AM05 gives monoclinic TaTiGe₂Si₂ (C2/m) (remark: doubtful: it includes the strain energy of another functional's geometry) a ΔE_f of -0.41 eV/atom.
GGA-PBEsol gives cubic NbO (Pm3̄m) (under biaxial strain of +1% in the (110) plane) a lowest q = 0 optical phonon frequency ν_opt (minus sign if imaginary) of 151.6 cm-1.
rSCAN predicts that tetragonal ordered Mg₀.₅Cd₀.₅Se (P4/mmm) has a density of states within about 0.2 eV of the Fermi energy of 0.071 states/eV per atom.
GGA-PBEsol gives FeSi-type RuSi (P2₁3) (+1% strain applied along the [110] axis) (remark: without LO-TO splitting) an ω_max(Γ) of 447 cm-1.
r²SCAN gives cubic ScOF (F4̄3m) a lowest q = 0 optical phonon frequency ν_opt (minus sign if imaginary) of 275.8 cm-1, a mean phonon thermal conductivity κ_ph at a temperature of 300 K of 8.277 W/m·K and a directionally averaged lattice thermal conductivity at 300 K without isotope scattering of 8.278 W/m·K.
rVV10 gives triclinic H₃BOF₄ (P1̄) (remark: without LO-TO splitting) an ω_max(Γ) of 3129 cm-1.
BLYP gives tetragonal SrCu₂ (I4₁/amd) an average volume per atom of 23.9 Å³ per atom.
GGA-PBEsol predicts that tetragonal La₂YAlN (P4/mmm) (remark: doubtful: the cell and its end members may not have kept one structure) has a mixing energy relative to La₃AlN and Y₃AlN in the Pm3̄m structure of 34.13 meV atom⁻¹.
GGA-PBEsol predicts that orthorhombic Al₂Ga₃N₃O₃ (Pmm2) has a ΔE_f of -1.48 eV/atom.
GAM predicts that hexagonal HfSiO₄ (P6₃mc) (lattice parameters set to TiSiO₄ values) (remark: without LO-TO splitting) has an ω_max(Γ) of 1286 cm-1. Measurements on unstrained HfSiO4 (I41/amd) find a highest zone-centre phonon of 1022 cm⁻¹ (powder, Raman spectroscopy).
GGA-PBEsol gives löllingite-type RuAs₂ an average volume per atom of 16.6 Å³ per atom. Experimentally, RuAs2 (Pnnm) has a volume of 16.61 Å³/atom (diffraction).
r2SCAN+D3(BJ) predicts that monoclinic Mo₂S₂SeTe (Cm) (under biaxial strain of -2% in the (100) plane) has a lattice constant a of 13.20 Å, a b lattice parameter of 3.227 Å, a c of 5.577 Å, a theoretical density of 6.528 g/cm³, an average nearest-neighbor distance ⟨d_NN⟩ of 2.464 Å and a minimum distance from S to its nearest neighbors of 2.393 Å.
LDA gives trigonal InAl₂AsBi₂ (P3m1) a density of states within about 0.2 eV of the Fermi energy of 0.075 states/eV per atom, a shear modulus (VRH average) of 23.26 GPa, a polycrystalline Young's modulus (Hill) of 60.32 GPa, a single-crystal elastic constant C11 of 81.89 GPa, a single-crystal elastic constant C12 of 35.55 GPa and a single-crystal elastic constant C13 of 28.84 GPa.
GGA-PBEsol predicts that trigonal HfNbPtSe₆ (P3m1) has a density of states within about 0.2 eV of the Fermi energy of 0.318 states/eV per atom.
GGA-PBEsol gives tetragonal In₂BP₃ (I4̄m2) a shear modulus (VRH average) of 40.12 GPa, a polycrystalline Young's modulus (Hill) of 104.1 GPa, a single-crystal elastic constant C11 of 141.7 GPa, a single-crystal elastic constant C12 of 39.40 GPa and a single-crystal elastic constant C13 of 65.24 GPa.
LDA predicts that Ti3Zn2Ga (P-3m1) has a density of states within about 0.2 eV of the Fermi energy of 0.924 states/eV per atom.
SevenNet-0 (machine-learned potential) gives SrSi4O9 (P-6c2) a shear modulus (VRH average) of 64.77 GPa, a polycrystalline Young's modulus (Hill) of 165.9 GPa, a single-crystal elastic constant C11 of 197.5 GPa, a single-crystal elastic constant C12 of 66.95 GPa, a single-crystal elastic constant C13 of 87.54 GPa and a single-crystal elastic constant C33 of 276.1 GPa.
TM gives α-PbO2-type GeO₂ an average volume per atom of 9.3 Å³ per atom. In experiments on GeO2 (P42/mnm), the volume is 9.21 Å³/atom (diffraction).
HSE predicts that orthorhombic CsIn₂ (Imma) (remark: without LO-TO splitting) has an ω_max(Γ) of 103 cm-1.
HSE gives cubic Pt₂AgSn (Fm3̄m) a lowest q = 0 optical phonon frequency ν_opt (minus sign if imaginary) of 84.78 cm-1.
HSE predicts that tetragonal InBN₂ (P4̄m2) has a calculated bandgap energy of 1.99 eV.
PBEsol+DMFT gives tetragonal Co₅Ni (P4/mmm) a largest paramagnetic-state d-shell local moment at long times of 0.810 μB, a maximum instantaneous local moment of a d shell of 1.620 μB and a quasi-particle mass in units of the bare band mass of 2.166.
LDA predicts that AlSiCN (P3m1) (remark: without LO-TO splitting) has an ω_max(Γ) of 806 cm-1.
r²SCAN predicts that orthorhombic RuPt₅ (Cmmm) has an average volume per atom of 15.0 Å³ per atom.